Mg12Cd5SnSe6S12 [Cm]; HSEsol; atomic volume 24.4 Å³ per atom
AgHgVO4 [P21/c]; DFT-r2SCAN; atomic volume 14.5 Å³ per atom [measured: AgHgVO4 (C2): volume = 14.04 Å³/atom (293 K, diffraction)]